Simulation summary

LAK predicts that TaNb2N3 (space group P-6m2, No. 187) has a DOS near E_F (about ±0.2 eV) of 0.043 states/eV per atom. PBEsol predicts that γ-P3N5 (at 2 GPa) (remark: without LO-TO splitting) has a highest Γ-point phonon frequency of 1164 cm⁻¹. r2SCAN predicts that Y6AlC2Pb (space group P4/mmm, No. 123) (-3% biaxial strain in the (001) plane) has a N(E_F) of 0.274 states/eV per atom. SevenNet-0 (machine-learned potential) gives MnAuCoNi5 (space group Pmmm, No. 47) a bulk modulus B of 184 GPa. HSE03 predicts that Pb6SnTe7 (space group R-3, No. 148) has a calculated bandgap energy of 0.75 eV. r2SCAN predicts that Mg5SSe3Te (space group Imm2, No. 44) has a mass density of 3.201 g cm⁻³, a mean nearest-neighbor separation of 2.571 Å, a unit cell dimension a of 4.250 Å, a length of lattice vector b of 4.251 Å, a c-axis lattice parameter of 29.75 Å and a mean distance between the magnesium site and the 4 closest atoms of 2.597 Å. PBE gives gamma2′-AuCd (remark: doubtful: it includes the strain energy of another functional's geometry) a formation enthalpy of -0.17 eV per atom. When AuCd (phase not stated) is measured, the formation enthalpy is -9.28 kcal/mol (298.15 K). PBE predicts that WMoN2 (space group P-3m1) (remark: doubtful: it includes the strain energy of another functional's geometry) has a configurational energy relative to the ordered P3m1 structure containing 12% unlike pairs of 0.670 meV per atom. LDA gives rock salt GeTe (remark: doubtful: the gap is so narrow that the bands may be crossed or inverted) a calculated minimum direct band gap of 0.055 eV. PBEsol+D3(BJ) predicts that Ba2ZnBi2 (space group Ibam, No. 72) has an average volume per atom of 34.7 Å³ per atom. Experiment gives it a volume of 36.96 Å³/atom (200 K, diffraction). SevenNet-0 (machine-learned potential) predicts that AuInMn3O8 (space group Cm, No. 8) has an average volume per atom of 11.8 Å³ per atom. PBE predicts that Cs2PbHgBr6 (space group P4/mmm, No. 123) (at 1.5 GPa) has a unit cell dimension a of 5.764 Å, a c-axis lattice parameter of 11.30 Å, a mass density of 5.100 g cm⁻³, a mean nearest-neighbor separation of 3.037 Å, a minimum first-shell distance around Pb of 2.882 Å and a maximum first-shell Pb–neighbour separation r_max of 2.938 Å. GW (G₀W₀@PBE) predicts that In2PAs (space group P-4m2, No. 115) has a calculated minimum direct band gap of 0.602 eV. MACE-MPA-0+D3(BJ) (machine-learned potential) predicts that HfGeSi2O8 (space group C2) (remark: without LO-TO splitting) has a highest Γ-point phonon frequency of 1031 cm⁻¹. PBE+D3(BJ) gives In4S3Te3 (space group Cm, No. 8) an average volume per atom of 27.1 Å³ per atom. PBEsol predicts that BaHF (space group F-43m) (on the lattice of SrHF) has a mean nearest-neighbor separation of 2.499 Å and a mean distance between the barium site and the 8 closest atoms of 2.499 Å. PBEsol predicts that Pt3PdSi4 (space group Pm, No. 6) (+1.2% biaxial strain in the (100) plane) has a DOS near E_F (about ±0.2 eV) of 0.238 states/eV per atom, an E_strain of 3.955 meV per atom and a mean in-plane stress σ_∥ (positive = tensile) of 3.547 GPa. PET-OMat-S (machine-learned potential) predicts that ScV2N2Br (space group P-6m2, No. 187) has a stiffness matrix element C44 of 62.54 GPa, a ν_VRH of 0.191, a longitudinal wave speed c_L in a polycrystal of 6.693 km/s, an isotropic aggregate V_S of 4.136 km/s and a Debye characteristic temperature from elastic data of 573.5 K. PBEsol predicts that TaNbN2 (space group P-6) (-1.5% biaxial strain in the (0001) plane) has a unit cell dimension a of 5.106 Å, a c-axis lattice parameter of 5.831 Å, a mass density of 11.42 g cm⁻³, a mean nearest-neighbor separation of 2.056 Å, a minimum first-shell distance around N of 2.013 Å and a maximum first-shell N–neighbour separation r_max of 2.146 Å. PBE0@PBE predicts that InGa7N8 (space group P3m1) has a calculated minimum direct band gap of 2.759 eV. rev-vdW-DF2 gives ZrPtS4 (space group P2/m, No. 10) (-3% biaxial strain in the (100) plane, other dimensions held) a calculated bandgap energy of 0.46 eV. r2SCAN predicts that RbFe2Bi2 (space group I4/mmm) (spins alternating (100) planes) (remark: doubtful: it includes the strain energy of another functional's geometry) has an E − E_FM (reference started ferromagnetic) of 142.0 meV per Fe atom. PBE gives Ag5InSn2 (space group Pmm2, No. 25) (+2.4% biaxial strain in the (010) plane, other dimensions held) a DOS near E_F (about ±0.2 eV) of 0.323 states/eV per atom, an E_strain of 10.49 meV per atom and a mean in-plane stress σ_∥ (positive = tensile) of 3.154 GPa. LAK gives FeCoPd (space group I4mm, No. 107) a magnetization M of 1.76 Bohr magnetons per atom.